Within DFT-LDA, Br<sub>2</sub>Cl<sub>4</sub>InTl [P1] is found to have an electron effective mass of 0.60 electron masses. Within DFT (PBEsol), intermetallic CaMgZn<sub>2</sub>Al [I-4m2] (biaxial ε<sub>∥</sub> = -1.5%, (001) plane) is found to have a density of states within about 0.2 eV of the Fermi level of 0.508 states/eV per atom and a mean in-plane stress, positive in tension of -0.943 GPa. Within HSE06 hybrid DFT, the titanium vanadium silicide TiVSi [P4/nmm] (+1% uniaxial deformation along [100]) is found to have a density of states within about 0.2 eV of the Fermi level of 0.411 states/eV per atom, an energy relative to the unstrained cell of -0.433 meV/atom and a uniaxial stress, positive in tension of -1.119 GPa. Within HSE12, SrPd2SiSb [I4mm] is found to have a bulk modulus of 89 GPa. Within DFT (PBEsol), C<sub>2</sub>ScTe<sub>2</sub>Y<sub>3</sub> [P3m1] (at the lattice parameters of Y<sub>3</sub>ScC<sub>2</sub>Se<sub>2</sub>) is found to have a phonon-limited resistivity at 300 K of 35.3 μΩ cm. InNiSe2 [P-6m2] was studied in DFT-LDA, where its volume equals 20.5 Å³ per atom. Lu<sub>2</sub>S<sub>7</sub>Si<sub>2</sub> [C2/m] was studied in DFT (PBEsol), where its lowest optical phonon at the zone centre (negative if imaginary) equals -158.7 cm⁻¹, its mean electronic relative permittivity equals 6.455 and its long-wavelength refractive index (mean over directions) equals 2.541. wurtz-stannite Cu<sub>2</sub>S<sub>4</sub>SiZn (biaxial ε<sub>∥</sub> = +0.75%, (001) plane) was studied in r2SCAN meta-GGA, where its lowest optical phonon at the zone centre (negative if imaginary) equals 65.39 cm⁻¹, its mean electronic relative permittivity equals 6.674 and its long-wavelength refractive index (mean over directions) equals 2.583. Within vdW-DF3-opt1, the titanium niobium carbide Ti<sub>2</sub>Nb<sub>4</sub>C<sub>3</sub> [P-3m1] is found to have a density of states within about 0.2 eV of the Fermi level of 0.858 states/eV per atom. BiS<sub>6</sub>Sb<sub>2</sub>Sc [R3m] was studied in HSE06+D3(BJ) (remark: without LO-TO splitting), where its highest zone-center phonon equals 342 cm⁻¹. intermetallic Ca<sub>3</sub>ZnAl<sub>3</sub>Cd<sub>2</sub> [P-62m] was studied in DFT (PBEsol), where its formation energy equals -0.29 eV per atom. Within r2SCAN meta-GGA, intermetallic TiMoPtNi [Pmmm] is found to have a volume of 14.0 Å³ per atom. Within PET-MAD-S 1.6 (machine-learned potential), BaMgPt2Al [I-4m2] (remark: without LO-TO splitting) is found to have a highest zone-center phonon of 286 cm⁻¹. Within HSE06 hybrid DFT, intermetallic TiRh<sub>2</sub>In [Fm-3m] (remark: without LO-TO splitting) is found to have a highest zone-center phonon of 211 cm⁻¹. Within DFT (PBEsol), Cd<sub>6</sub>S<sub>2</sub>SeTe<sub>3</sub> [P3m1] is found to have an elastic constant C44 of 12.50 GPa, a Poisson's ratio (Hill average) of 0.361, a longitudinal speed of sound in a polycrystal of 3.453 km/s, a transverse speed of sound in a polycrystal of 1.609 km/s and an elastic Debye temperature of 174.0 K. the actinium gallium fluoride AcGaF<sub>6</sub> [R-3m] was studied in HSE06 hybrid DFT (remark: without LO-TO splitting), where its highest zone-center phonon equals 581 cm⁻¹. Within r2SCAN meta-GGA, BaCuO<sub>2</sub>SeSr [I4/mmm] (biaxial ε<sub>∥</sub> = +1.5%, (001) plane) (remark: without LO-TO splitting) is found to have a highest zone-center phonon of 430 cm⁻¹. intermetallic CoPdSn<sub>4</sub> [P4/mmm] was studied in mBEEF, where its density of states within about 0.2 eV of the Fermi level equals 0.377 states/eV per atom. CuSi2P3 [Imm2] was studied in HSE06 hybrid DFT, where its computed smallest direct gap equals 0.314 eV. Within DFT-LDA, intermetallic Cu<sub>4</sub>Zn<sub>3</sub>Al [I4/mmm] is found to have a formation energy of -0.15 eV per atom. Hf<sub>6</sub>SSe<sub>5</sub> [P-62m] was studied in LAK, where its density of states within about 0.4 eV of the Fermi level equals 0.294 states/eV per atom. Ti4WCu3 [P4/mmm] was studied in DFT (PBEsol), where its volume equals 14.5 Å³ per atom. Within DFT (PBEsol), Cd<sub>2</sub>SSe<sub>3</sub>Sn<sub>2</sub> [P3m1] is found to have a formation energy of -0.36 eV per atom. Al2Se5 [C2/m] (-1% uniaxial strain along [010]) was studied in SCAN+rVV10, where its computed smallest direct gap equals 1.848 eV. Within HSE06 hybrid DFT, the niobium vanadium iron antimonide NbV<sub>3</sub>Fe<sub>4</sub>Sb<sub>4</sub> [P-43m] (remark: doubtful: it includes the strain energy of another functional's geometry) is found to have an energy of mixing from NbFeSb and VFeSb in the F-43m structure of 11.19 meV/atom. Within HSE06 hybrid DFT, the zirconium zinc silicide ZrZn<sub>2</sub>Si [P4/mmm] is found to have a formation energy of -0.42 eV per atom. Within AM05, intermetallic In<sub>4</sub>Co [I4/m] (at the lattice parameters of Mg<sub>4</sub>Co) is found to have a density of states within about 0.2 eV of the Fermi level of 0.692 states/eV per atom. Within MACE-MPA-0 (machine-learned potential), O<sub>6</sub>P<sub>2</sub>Pd [Pmna] (+3% uniaxial deformation along [100]) is found to have a volume of 15.4 Å³ per atom. When unstrained O6P2Pd (Pmna) is measured, the volume is 13.41 Å³/atom (diffraction). Mg2HgO3 [P42/mmc] was studied in DFT (PBEsol) (remark: doubtful), where its static dielectric constant equals 10.0. Within GFN1-xTB (tight binding), As<sub>4</sub>Ga<sub>5</sub>Sb [I-4] is found to have a volume of 25.0 Å³ per atom. intermetallic HfZrZnAg [P4mm] was studied in DFT (PBEsol), where its lowest optical phonon at the zone centre (negative if imaginary) equals 108.6 cm⁻¹, its resistivity from phonons at 300 K (in the basal plane) equals 23.52 μΩ cm, its resistivity from phonons at 300 K (along c) equals 38.04 μΩ cm, its electron-phonon coupling constant λ equals 0.323 and its electrons' mean free path at 300 K equals 6.897 nm. GeK<sub>2</sub>Mg<sub>3</sub>P<sub>4</sub> [C222] was studied in DFT (PBEsol), where its formation energy equals -0.50 eV per atom.